Computed values

LAK run on TaTiNbN3 in I4mm finished: calculated band gap = 0.00 eV
GW (G₀W₀@PBE) run on half-Heusler TiNiSn in F-43m, at 7.5 GPa finished: calculated band gap = 0.73 eV
GW (G₀W₀@PBE) run on rock-salt rubidium bromide in Fm-3m, under 1.5 GPa pressure finished: calculated band gap = 6.96 eV; vs expt.: RbBr (Fm-3m) at ambient pressure: band gap 7.7 eV (single crystal)
hybrid DFT (HSE06) run on B3N2As in I-4m2, (001) in-plane biaxial strain of -1.6% finished: calculated band gap = 1.20 eV
DFT (r2SCAN) run on L12 Pt3Sn, (001) in-plane biaxial strain of +2% finished: calculated band gap = 0.00 eV
HSE03 run on In2GaN3 in P-3m1 finished: calculated band gap = 1.33 eV
DFT (r2SCAN) run on rubidium in Im-3m, under 6 GPa pressure finished: calculated band gap = 0.00 eV; vs expt.: Rb (Im-3m) at ambient pressure: band gap 0 eV (a metal, no gap)
WC run on ordered Sn0.5Ge0.25Si0.25 in P-4m2, (001) in-plane biaxial strain of +1.2% finished: calculated band gap = 0.00 eV
DFT (r2SCAN) run on Rb2PdF6 in Fm-3m finished: calculated band gap = 2.71 eV
HSE06@PBE run on CdCl2 in R-3m, +2.4% biaxial strain in the (0001) plane, other dimensions held finished: calculated band gap = 4.62 eV; vs expt.: unstrained CdCl2 (R-3m): band gap 6.4 eV (single crystal, near-normal-incidence reflectance)
HSE06@PBE run on rock-salt RbH in Fm-3m finished: calculated band gap = 3.82 eV; vs expt.: optical gap 4.91 eV (at an unstated temperature, by optical transmission)
DFT (PBEsol) run on L12 TaCo3 in Pm-3m, +2% [001] uniaxial strain, lateral dimensions fixed finished: calculated band gap = 0.00 eV